Computed values

- indium(I) iodide in Cmcm: r2SCAN+D4 E_form -0.5 eV atom⁻¹; vs experimental value: formation enthalpy -116 kJ/mol (orthorhombic)
- YNiSb in F-43m: MS2 E_form -0.9 eV atom⁻¹
- strontium tetraborate in Pmn2_1: r2SCAN+D3 lattice constant a 10.684 Å, unit cell dimension b 4.416 Å, lattice constant c 4.226 Å; vs experimental value: a = 10.711, b = 4.427, c = 4.235 Å (diffraction, on the paper's own axes)
- pyrite-type rhodium diselenide: SCAN lattice constant a 6.026 Å; vs experimental value: a = 6.002 Å (pyrite, 66.7 at.% Se, X-ray powder diffraction)
- yttrium hexaboride in Pm-3m: LAK effective isotropic shear modulus μ 84.2 GPa, polycrystalline elastic modulus E 218 GPa, effective isotropic Poisson ratio 0.296, elastic constant C11 480 GPa, elastic constant C12 27.8 GPa, elastic constant C13 27.8 GPa; vs experimental value: Young's modulus 383 GPa
- zircon-type yttrium orthovanadate: GGA-PBEsol highest Γ-point phonon frequency including LO-TO splitting 952 cm⁻¹
- CsGeB3O7 in Pna21: vdW-DF3-opt2 E_form -2.4 eV atom⁻¹
- Hg3AsS4Br in P63mc: HSE06+D3 V/N 24 Å^3/atom
- B1 calcium sulfide: PET-OMat (a learned potential that was trained on PBE), at its own relaxed structure and not DFT's E_form -2.1 eV atom⁻¹; vs experimental value: formation enthalpy -480 kJ/mol, or -2.5 eV/atom (298 K)
- cadmium arsenide in I4_1/acd: BEEF-vdW E_form -0.1 eV atom⁻¹; vs experimental value: formation enthalpy -42 kJ/mol, or -0.087 eV per atom (give or take 0.017, by solution calorimetry)
- colquiriite LiCAF: r²SCAN E_form -3.9 eV atom⁻¹
- RuGa2 in Fddd: HSEsol V/N 14 Å^3/atom
- fluorite-type strontium chloride: PBE0 static k value 8; vs experimental value: static permittivity 9.2 (at 3.75 MHz)
- Sn2P2S6 in Pc: r²SCAN E_coh 3.50 eV atom⁻¹
- rock-salt lead telluride: BEEF-vdW V/N 37 Å^3/atom; vs experimental value: volume 33.60 Å³/atom (diffraction)
- orthorhombic iron diselenide: rVV10 longitudinal sound speed 5.71 km/s, transverse sound velocity 3.51 km/s, Debye characteristic temperature 443 K; vs experimental value: Debye temperature 366 K (calorimetric)
- tetragonal barium molybdate: B3LYP V/N 17 Å^3/atom; vs experimental value: volume 16.67 Å³/atom (298 K, diffraction)
- B20 RuGe in P2_13, geometry optimized with r2SCAN: RPA E_coh 5.50 eV atom⁻¹
- NiAs-type nickel(II) sulfide: GGA-PBEsol E_form -0.4 eV atom⁻¹; vs experimental value: formation enthalpy -92.8 kJ/mol (NiAs type, 298 K)
- thallium(I) oxide in R-3m: GGA-PBEsol E_form -0.6 eV atom⁻¹; vs experimental value: formation enthalpy -42.7 kcal/mol (298 K)
- cubic cadmium telluride: optB88-vdW long-wavelength transverse optical (TO) phonon frequency 135 cm⁻¹; vs experimental value: zone-centre TO phonon 141.7 cm⁻¹ (300 K, FTIR reflectivity fit)
- pseudo-hollandite TlCr5Se8: HSE06 E_form -0.8 eV atom⁻¹
- MnWO4 in P2/c: B3LYP B0 125 GPa; vs experimental value: bulk modulus 131 GPa (single crystal, high-pressure single-crystal diffraction of Macavei and Schulz)
- RbClO3 in R3m: PBE+D3 highest Γ-point phonon frequency including LO-TO splitting 976 cm⁻¹
- KYbSiS4 in P2_1: r2SCAN+rVV10 E_coh 4.41 eV atom⁻¹
- calcium hexaboride in Pm-3m: B3LYP calculated band gap 0.9 eV; vs experimental value: band gap 1.15 eV (cubic hexaboride, single crystal, ARPES combined with RIXS and x-ray absorption)
- GdAlO3 perovskite in Pnma: vdW-DF-cx V/N 10 Å^3/atom; vs experimental value: volume 10.38 Å³/atom (295 K, diffraction)
- Ni3S2 in R32: r²SCAN E_form -0.4 eV atom⁻¹; vs experimental value: formation enthalpy -48.5 kcal/mol, or -0.421 eV/atom (heazlewoodite)
- Sc2Co in I4/mcm: r²SCAN V/N 19 Å^3/atom; vs experimental value: volume 19.04 Å³/atom (diffraction)
- zincochromite (zinc chromite): AM05 effective isotropic shear modulus μ 60.3 GPa, polycrystalline elastic modulus E 164 GPa, effective isotropic Poisson ratio 0.357, elastic constant C11 261 GPa, elastic constant C12 155 GPa, elastic constant C13 155 GPa
- Fe2(SeO3)3 in P63/m: optB86b-vdW lattice constant a 7.850 Å, lattice constant c 7.373 Å; vs experimental value: a = 7.872, c = 7.326 Å (293 K, diffraction)
- MAX-phase Ti2GeC: SCAN V/N 13 Å^3/atom